Computed values

HSE06 gives ScVO4 (P2/c) a calculated Eg^dir of 3.582 eV. As measured, ScVO4 (I41/amd) has an optical gap of 3.49 eV (77 K, lowest band of the luminescence excitation spectrum). SCAN+rVV10 predicts that AlGaN2 (Pmn21) has a calculated Eg^dir of 3.403 eV. DSH predicts that CsScGeBr6 (P312) (under an applied pressure of 4 GPa) has a calculated Eg^dir of 4.376 eV. r2SCAN+SOC predicts that Mg3Zn3S2Se4 (Cm) (uniaxially strained by +2% along [010]) has a calculated Eg^dir of 2.438 eV. r2SCAN0 gives SnZnSe2 (R3m) (under an applied pressure of 2 GPa) a calculated Eg^dir of 1.694 eV. HSE06 predicts that LaBrClI (Pm) (sheared by +1.12% between the [100] and [010] axes) has a calculated Eg^dir of 3.918 eV, a strain-induced change in total energy of 0.253 meV per atom and a shear stress τ of 0.223 GPa. HSE06 gives TiMnCoGe (F-43m) a calculated Eg^dir of 1.502 eV. DD-RSH-CAM gives NaBO2 (Cmc21) (uniaxially strained by +3% along [010]) a calculated Eg^dir of 9.468 eV.